{"compound": "LiSrOF(101) surface", "space_group": "Pnma", "method": "r2SCAN", "surface formation energy [J/m²]": 0.6}
{"compound": "FeB₃", "space_group": "P-6m2", "method": "r2SCAN", "total magnetic moment per atom [μ_B/atom]": 0.4}
{"compound": "Cu₃Nb₂O₈", "space_group": "P-1", "method": "r2SCAN+U", "E_f [eV/atom]": -2.0}
{"compound": "Co₂Zn₁₁(211) surface", "space_group": "I-43m", "method": "r2SCAN", "surface formation energy [J/m²]": 1.4}
{"compound": "ScFe₃Si₂(30-31) surface", "space_group": "P6/mmm", "method": "r2SCAN", "workfunction [eV]": 4.0}
{"compound": "KNbO2", "space_group": "Cm", "method": "r2SCAN", "total magnetic moment per atom [μ_B/atom]": 0.0}
{"compound": "LaCuSi(10-12) surface", "space_group": "P6₃/mmc", "method": "r2SCAN", "workfunction [eV]": 3.3}
{"compound": "MgHf₃N₄", "space_group": "Pm-3m", "method": "r2SCAN", "incompressibility [GPa]": 259}
{"compound": "V₃Mo₂Re₄N₈", "space_group": "P31m", "method": "r2SCAN", "largest atomic magnetic moment [μ_B]": 0.10, "Js [T]": 0.02, "modulus of the electron spin polarization P(EF) [%]": 6}
{"compound": "ordered K₀.₅Na₀.₅GaO₂", "space_group": "P222₁", "method": "HSE06", "total magnetic moment per atom [μ_B/atom]": 0.0}
{"compound": "CuAl2O4H", "space_group": "R-3m", "method": "r2SCAN+U", "incompressibility [GPa]": 197}
{"compound": "ZnBe₃Se₄", "space_group": "Cm", "method": "HSE06", "theoretical lowest direct bandgap [eV]": 3.67}
{"compound": "Ca₄V₂O₉", "space_group": "P2₁/m", "method": "r2SCAN+U", "total magnetic moment per atom [μ_B/atom]": 0.0}
{"compound": "LiSr2TaO5", "space_group": "Imma", "system": "(001) surface", "method": "r2SCAN", "remark": "perhaps lowered by a distortion", "surface formation energy [J/m²]": 0.9}
{"compound": "Cu3PSe3S", "space_group": "Pmn21", "system": "interstitial H", "method": "the study of a defect (r2SCAN, against HSE06's band edges)", "ΔHf of the defect at EF = E_VBM + Eg/2 in its most favorable growth limit [eV]": 1.84}
{"compound": "Li₄Hg₂₉Mn₂Se₃₂(001) surface", "space_group": "Cmm2", "method": "r2SCAN+rVV10", "surface formation energy [J/m²]": 0.4}
{"compound": "Pb₃Ti₂O₇", "space_group": "Pmm2", "method": "r2SCAN+rVV10", "weighted surface energy of the Wulff shape [J/m²]": 0.78, "proportion of the equilibrium particle surface occupied by the dominant facet type [%]": 41}
{"compound": "K3Ta3Si2O13", "space_group": "P-62m", "method": "HSE06", "total magnetic moment per atom [μ_B/atom]": 0.0}
{"compound": "ordered Cs₂Na₀.₂₅Li₀.₇₅Ge₃As", "space_group": "R3", "method": "the study of doping limits (r2SCAN, against HSE06's band edges)", "EC − EF at the n-type doping limit [eV]": 0.70}
{"compound": "K₂La₄O₄Te₃", "space_group": "I4/mmm", "method": "r2SCAN", "modulus of rigidity [GPa]": 26, "modulus of elasticity in tension [GPa]": 65}
{"compound": "LiMg₄InO₆", "space_group": "P4/nmm", "method": "r2SCAN+rVV10", "total magnetic moment per atom [μ_B/atom]": 0.0}
{"compound": "Hf₃In₂C₂", "space_group": "P-3m1", "method": "r2SCAN", "incompressibility [GPa]": 132}
{"compound": "ordered CdTe₀.₅S₀.₅", "space_group": "I-42d", "method": "the study of doping limits (r2SCAN, against HSE06's band edges)", "EC − EF at the n-type doping limit [eV]": -0.69, "p-type doping limit above the VBM [eV]": -0.15}
{"compound": "WC-type RuB(11-20) surface", "method": "r2SCAN", "workfunction [eV]": 4.3}
{"compound": "zinc-blende BeS", "system": "substitutional P on the S site", "method": "r2SCAN, against HSE06's band edges", "acceptor ionization energy [eV]": 1.61, "depth of the defect's deepest level from the nearer band edge [eV]": 1.61, "acceptor PL peak energy [eV]": 1.95, "classical capture barrier height in the configuration coordinate diagram [eV]": 1.76}
{"compound": "LaY₂W₂N₇", "space_group": "Cmc2₁", "method": "r2SCAN", "atomic volume [Å^3/atom]": 13}
{"compound": "ThCo₃", "space_group": "Pnma", "method": "r2SCAN", "E_f [eV/atom]": 0.0}
{"compound": "ordered Mg₀.₅Zn₀.₅O", "space_group": "I4₁/amd", "method": "r2SCAN", "atomic volume [Å^3/atom]": 10}
{"compound": "ThNH", "space_group": "R-3m", "method": "r2SCANh", "theoretical lowest direct bandgap [eV]": 2.80, "theoretical Eg (with SOC) [eV]": 2.56, "D_calc [g/cm^3]": 9.00, "formation energy with respect to competing phases [meV/atom]": 20}
{"compound": "GdMgAlO₄", "space_group": "P2₁/c", "system": "H at an interstitial site", "method": "r2SCAN", "effective volume of one added hydrogen atom [Å^3]": 2.7, "M_tot(host cell + one H atom) − M_tot(host cell) [μ_B]": 0.51}
{"compound": "Sr5La3Ru4Ta4O24", "space_group": "P1", "method": "r2SCAN", "E_f [eV/atom]": -2.8}
{"compound": "CsUV₃O₁₁", "space_group": "P-1", "method": "r2SCAN", "atomic volume [Å^3/atom]": 15, "observed": "CsUV3O11 (P21/c): volume = 14.70 Å³/atom (diffraction)"}